cubic PbLi3 (space group Fm-3m); PBE; average volume per atom 18.8 Å³/atom; vs measured: volume 18.69 Å³/atom (diffraction)
rhombohedral Mg2Y3N4Cl (space group R-3m); HSE06; calculated electronic band gap 1.93 eV
tetragonal CrBr2 (space group I41/a); r²SCAN+U+rVV10; maximum on-site magnetic moment 3.58 μ_B; net magnetization 0.00 T; FM stabilisation energy against the most favourable competing order -1 meV per magnetic atom
monoclinic NiCrO5P (space group C2/c); r²SCAN+U; formation energy -2.20 eV per atom
tetragonal Al4CoRe4 (space group I4mm); r2SCAN; formation energy -0.35 eV per atom
monoclinic ScCu2LuS4 (space group Pm); HSEsol; average volume per atom 18.5 Å³/atom
GaSeBr (space group Pnma), gap: HSE06, wavelength: 589, thickness: 500; r²SCAN+rVV10; calculated Kane energy E_P of the lowest direct interband transition 2.28 eV
tetragonal InAgI2 (space group I4/mcm); r²SCAN+rVV10; formation energy -0.39 eV per atom
trigonal NbAl2LaBa2O9 (space group P-3m1), compare: mixture; RPBE against the same mixture; ΔE_RPBE vs. competing-phase mixture 81 meV per atom
orthorhombic Rh2MnH (space group Pnma); r2SCAN; magnetic moment 0.00 Bohr magnetons per atom
monoclinic WZnSr2O6 (space group P21/c), gap: HSE06, wavelength: 589, thickness: 500; an independent-particle absorption spectrum (r²SCAN, shifted to HSE06's gap); Abbe number (ν_d) 27.7
fluorite-type CoSi2 (space group Fm-3m); PBE; magnetic moment 0.00 Bohr magnetons per atom
monoclinic NbTiCs2Se6 (space group Cm); r²SCAN+rVV10; formation energy -1.21 eV per atom
SrPtSi3 (space group I4mm); r2SCAN; average volume per atom 18.5 Å³/atom
cubic Laves phase Mo2Zr; r2SCAN; crystal density 8.58 g/cm³; crystal binding energy relative to isolated atoms 5.78 eV per atom; density of states at the Fermi level 0.50 per eV per atom; vs measured: density 8605 kg/m³ (C15 Laves, polycrystal, theoretical density from lattice constant, XRD)
tetragonal RaAg2GeS4 (space group I-42m); PBEsol; calculated electronic band gap 0.54 eV
tetragonal Ta2BaRb2O7 (space group I4/mmm); r2SCAN; crystal density 7.03 g/cm³; E_hull (compound itself excluded from the hull) -43 meV per atom; crystal binding energy relative to isolated atoms 6.25 eV per atom
trigonal FeMnFr2Cl6 (space group P-3m1); r²SCAN+U+rVV10; magnetic moment 0.00 Bohr magnetons per atom
Ni2MnIn (space group I4/mmm); r2SCAN; maximum on-site magnetic moment 3.84 μ_B; net magnetization 1.05 T; absolute spin polarisation at the Fermi level 17 %; FM stabilisation energy against the most favourable competing order 39 meV per magnetic atom; vs measured: Ni2MnIn (Fm-3m): ordered moment 3.7 μB (for Mn, 15 K, XMCD), saturation moment per atom 1.085 μB (low-temperature magnetization)
hexagonal Be5Ni2 (space group P6/mmm); r2SCAN; formation energy -0.19 eV per atom
Ba5Sc4O11 (space group I4/mmm); r2SCAN; magnetic moment 0.00 Bohr magnetons per atom
Co2P2O7 (space group C2/m); r²SCAN+U; maximum on-site magnetic moment 2.63 μ_B; net magnetization 0.00 T; FM stabilisation energy against the most favourable competing order -2 meV per magnetic atom
orthorhombic ZrNaCsO3 (space group Cmcm); r²SCAN+rVV10; formation energy -2.75 eV per atom
NiOsSi (space group P-62m); r2SCAN; average volume per atom 12.4 Å³/atom